Simulation summary

* KInBr3 (P-3, no. 147), substitutional Sr on the K site (9-fold site), on 1 of 8 sublattice sites: PET-OMat-S+D3(BJ) (machine-learned potential) substitution energy E_sub -1.51 eV
* VNiGa (I4mm, no. 107): PBEsol E_form -0.30 eV per atom
* monoclinic FeNbO4 (P2/c, no. 13), neutral Fe monovacancy, cell size N_atoms = 24: r2SCAN net μ_spin per cell 12 Bohr magnetons, maximum atom-resolved spin moment 4.062 Bohr magnetons
* ErSCl (Pmmn, no. 59): r2SCAN+D3(BJ) maximum atom-resolved spin moment 2.878 Bohr magnetons
* MgCd2Sn2Se5(11-20) surface (R3m, no. 160), 6.1 Å thick film: r2SCAN (remark: doubtful: so small a gap may close between the k-points) calculated band gap 0.03 eV
* α-As2Te3 (C2/m, no. 12), substitutional vanadium on the Te site (site 1 of 3), V doping level: 8.33%: HSE06+D3(BJ) (remark: doubtful: the moment doesn't fit the electron count, so bands are partly filled on this k-mesh) calculated E_LUMO − E_HOMO 0.000 eV, net μ_spin per cell 2.5 Bohr magnetons, maximum atom-resolved spin moment 2.415 Bohr magnetons
* CsCuF3(100) surface (P4/mbm, no. 127), 6.4 Å thick film: SevenNet-0 (machine-learned potential) surface energy per unit area 0.16 J/m2
* RuP3 (P-1, no. 2), substitutional Te on the P site (site 4 of 6), on 1 of 36 sublattice sites: PET-OMAD-S (machine-learned potential) substitution energy E_sub 2.34 eV
* SnSi6C (P1, no. 1), neutral C monovacancy, 32-site supercell, all Δμ = 0 relative to the elemental phases: HSE06 (remark: doubtful: it includes the strain energy of another functional's geometry) defect formation energy -0.81 eV
* SrPdSb (I4_1md, no. 109), substitutional Na on the Sr site, on 1 of 10 sublattice sites: HSE06 substitution energy E_sub 2.00 eV
* ordered ZnSnP0.5Sb1.5 (C2, no. 5), substitutional In on the Sn site, on 1 of 8 sublattice sites: LDA calculated E_LUMO − E_HOMO 0.000 eV
* Rb3TaS2Se2 (Fmm2), neutral Rb vacancy (next to 4 S and 2 Se), 32-atom cell, from the pure elements: r2SCAN defect formation energy 3.91 eV
* CdZn2Te3 (Cmc2_1, no. 36), substitutional Bi on the Te site (next to 1 Cd and 3 Zn), on 1 of 18 sublattice sites: r2SCAN (remark: doubtful) net μ_spin per cell 0.500 Bohr magnetons, maximum atom-resolved spin moment 0.101 Bohr magnetons
* sulphotsumoite (Bi3Te2S), substitutional Au on the Bi site (next to 3 S), on 1 of 18 sublattice sites: PBEsol (remark: doubtful: it includes the strain energy of another functional's geometry) substitution energy E_sub 1.64 eV
* TlCl2Br (Cm, no. 8): HISS+SOC calculated band gap 3.31 eV
* ZrTeSe4 (C2/m, no. 12): rVV10 calculated band gap 0.45 eV
* Ta2WMn(100) surface (Pmma, no. 51), 8.9 Å thick film: HISS+SOC work function Φ 4.94 eV
* YGaAl6N8 (P-42m, no. 111), neutral Al monovacancy (site 2 of 3), cell size N_atoms = 32: r2SCAN mean outward relaxation of the nearest neighbours around the defect 0.357 angstrom, maximum atomic displacement in the host lattice 0.361 angstrom
* TaRu3Al2(110) surface (P4/mmm, no. 123), 6.5 Å thick film: HISS+SOC (remark: doubtful) density of states within about 0.2 eV of the Fermi energy 0.469 states/eV per atom
* PuCl3 (P63/m): LDA+U V/N 23.4 Å³ per atom [experimental value: volume 24.99 Å³/atom (diffraction)]
* MnCo2Ga8(110) surface (Cmmm, no. 65), 12.8 Å thick film: HSE06 calculated band gap 0.00 eV
* YSc4InN6 (P3m1, no. 156), neutral In-on-Sc antisite (site 1 of 4), cell size N_atoms = 36: HSE06 calculated max. energy gap near E_F 1.526 eV, calculated E_LUMO − E_HOMO 1.526 eV
* Ti6TaAlC4 (P-6m2, no. 187), neutral Ti monovacancy (site 3 of 3), cell size N_atoms = 48: HSE12s density of states within about 0.4 eV of the Fermi energy 0.387 states/eV per atom
* BaSb2Ga2O7 (R32): r2SCAN E_form -2.06 eV per atom
* TiRu2Ge, (110) slab, ~8 Å thick, outermost Ge replaced by Sn: PBEsol average nearest-neighbor distance 2.554 angstrom, geometric thickness (center to center of the outermost atoms) 7.223 angstrom, nearest-neighbour distance from a substitution site to the rest of the slab 2.662 angstrom
* ordered MoSe1.5Te0.5 (C2/m, no. 12): PET-OMat-S+D3(BJ) (machine-learned potential) E_form -0.57 eV per atom
* B11 TiAg (P4/nmm), (101) surface, 5.4 Å film: r2SCAN (remark: doubtful) density of states within about 0.2 eV of the Fermi energy 1.057 states/eV per atom
* TlCuHfS3 (Cmcm, no. 63), substitutional P on the S site (3-fold site), on 1 of 18 sublattice sites: HSE06 calculated max. energy gap near E_F 1.554 eV, calculated E_LUMO − E_HOMO 0.000 eV
* ordered In0.6Ga0.4P0.4Sb0.6(11-20) surface (R3m, no. 160), 8.6 Å thick film: HISS+SOC calculated E_g^dir 1.649 eV
* AuCu2Sn3 (P-3m1, no. 164): PET-MAD-S 1.6 (machine-learned potential) isotropic shear modulus μ (Hill approximation) 27.99 GPa, VRH Young's modulus 75.48 GPa, elastic stiffness c11 111.4 GPa, elastic stiffness c12 75.68 GPa, elastic stiffness c13 54.88 GPa, elastic stiffness c33 154.9 GPa
* LaPt4Pd (P-6m2, no. 187), substitutional In on the Pd site, on 1 of 6 sublattice sites: r2SCAN substitution energy E_sub -0.14 eV
* CdTe (P42/mnm), (001) surface, 11.5 Å film: PBEsol ionisation energy 5.24 eV [experimental value: CdTe (F-43m): ionisation energy 5.78 eV]